DFT results

formula & space group & case & theory & remark & result & experiment \\
\hline
ZrTiPd2Si2 & R3m & +0.8% biaxial strain in the (11-20) plane & DFT (PBEsol) & - & computed band gap 0.7 eV & - \\
orthorhombic Mg4SeSTe2 & Ama2 & - & PET-MAD-S 1.6 (machine-learned potential) & - & formation energy -1.3 eV/atom & - \\
Ni$_{6}$PtCoSi$_{8}$ & Pm & - & r2SCAN+rVV10 & - & density of states within about 0.4 eV of the Fermi level 0.265 states/eV per atom & - \\
Nb17O47 & P2/m & on the lattice of W17O47 & MS-B86bl & - & density of states within about 0.4 eV of the Fermi level 0.476 states/eV per atom & - \\
AlPd$_{6}$Ta & P4/mmm & - & PET-OMat-S (machine-learned potential) & - & elastic constant C44 96.23 GPa; Poisson's ratio (Hill average) 0.295; longitudinal speed of sound in a polycrystal 4.911 km/s; transverse speed of sound in a polycrystal 2.646 km/s; elastic Debye temperature 354.9 K & - \\
Mn2FeAs & F-43m & -1% uniaxial strain along [111] & r2SCAN meta-GGA & doubtful & magnetic moment 0.8 μB/atom & - \\
PtAg$_{2}$Sr & Cmcm & - & PET-OMat-S (machine-learned potential) & without LO-TO splitting & highest zone-center phonon 146 cm-1 & - \\
ZrTi2Si2 & P4/mbm & -2% uniaxial strain along [001] & r2SCAN meta-GGA & - & density of states within about 0.2 eV of the Fermi level 0.736 states/eV per atom; energy relative to the unstrained cell 3.113 meV/atom; uniaxial stress, positive in tension -3.069 GPa & - \\
CrSi$_{2}$ (chromium disilicide) & Fddd & - & r2SCAN meta-GGA & - & formation energy -0.2 eV/atom & CrSi2 (P6222): formation enthalpy = -80 kJ/mol (298 K) \\
Cu$_{2}$C$_{2}$N$_{2}$SeO & P3m1 & - & HSE06 hybrid DFT & - & computed smallest direct gap 0.809 eV & - \\
WMoO6 & - & sheet, +2% biaxial strain in its plane & SevenNet-0 (machine-learned potential) & - & energy relative to the unstrained cell 8.860 meV/atom; mean in-plane stress, positive in tension 3.531 N/m & - \\
NiCuRh$_{8}$ & P4/mmm & at a pressure of 8 GPa & DFT-LDA & - & density of states within about 0.2 eV of the Fermi level 1.337 states/eV per atom & - \\
C4H10Se & P1 & - & rVV10 & doubtful & lattice constant a 4.981 Å; lattice constant b 5.230 Å & - \\
litharge (plumbous oxide) & - & -2% [100] uniaxial strain & rVV10 & - & volume 21 Å³/atom & unstrained PbO (P4/nmm): volume = 19.88 Å³/atom (300 K, diffraction) \\
Zn$_{4}$CoHf$_{5}$ & P4/mmm & - & PET-OMat-S (machine-learned potential) & - & shear modulus (Hill average) 33.47 GPa; Young's modulus (Hill average) 91.92 GPa; elastic constant C11 157.8 GPa; elastic constant C12 102.3 GPa; elastic constant C13 106.8 GPa; elastic constant C33 141.4 GPa & - \\
C$_{5}$FeO$_{5}$ & C2/c & at a pressure of 3 GPa & HSE06+D3 & - & computed smallest direct gap 4.790 eV & - \\
Al$_{3}$P$_{2}$As & P3m1 & at a pressure of 4 GPa & DFT-LDA & - & volume 20 Å³/atom & - \\
Cu$_{2}$SiTe$_{3}$ & Cc & - & BEEF-vdW & doubtful: it includes the strain energy of another functional's geometry & formation energy -0.1 eV/atom & - \\
GaIn$_{2}$Zr & I4/mmm & - & HISS+SOC & - & density of states within about 0.2 eV of the Fermi level 0.232 states/eV per atom; mean Fermi velocity 9.113 10⁵ m/s & - \\
CdAu$_{3}$ & I4/mmm & +2% [110] uniaxial strain & r2SCAN meta-GGA & - & mean transverse strain -0.840 % & - \\
NaCl-type mercury(II) telluride & - & at a pressure of 3 GPa & DFT (PBEsol) & - & volume 26 Å³/atom & HgTe (F-43m) at ambient pressure: volume = 33.70 Å³/atom (diffraction) \\
CoPdSi4 & R-3m & - & DFT-LDA & - & formation energy -0.5 eV/atom & - \\
C$_{5}$H$_{4}$N$_{2}$O$_{2}$ & P2$_{1}$/m & - & HSE06+D3 & - & computed band gap 4.4 eV & - \\
CaRhN & P42/mmc & - & RPA@r2SCAN & - & formation energy -0.6 eV/atom & - \\
Al$_{5}$W & R32 & - & rev-vdW-DF2 & - & density of states within about 0.2 eV of the Fermi level 0.258 states/eV per atom & - \\
Al$_{3}$CuAs$_{2}$Te$_{2}$ & P$\bar{4}$m2 & - & DFT-LDA & - & hole mass (harmonic mean over directions) 0.262 m_e & - \\
Tl$_{4}$SrBaS$_{4}$ & P2/m & - & N12 & - & hole mass (harmonic mean over directions) 0.394 m_e & - \\
α-strontium metasilicate & - & -1% (010) biaxial strain & DFT (PBEsol) & doubtful & hole mass (harmonic mean over directions) 4.096 m_e & - \\
CeAu6Si2 & P4/mmm & - & r2SCAN meta-GGA & - & formation energy -0.4 eV/atom & - \\
GaAlNBi & Pmn21 & - & r2SCAN meta-GGA & - & density of states within about 0.2 eV of the Fermi level 0.281 states/eV per atom & - \\
wurtzite-stannite CdCu$_{2}$SiS$_{4}$ & - & -0.75% (010) biaxial strain & HSE06 hybrid DFT & - & computed band gap 2.4 eV & unstrained CdCu2SiS4 (orthorhombic, Pmn21): band gap = 2.45 eV \\
Ni$_{3}$Co$_{3}$V$_{2}$ & Pmmm & - & r2SCAN meta-GGA & doubtful & volume 11 Å³/atom & - \\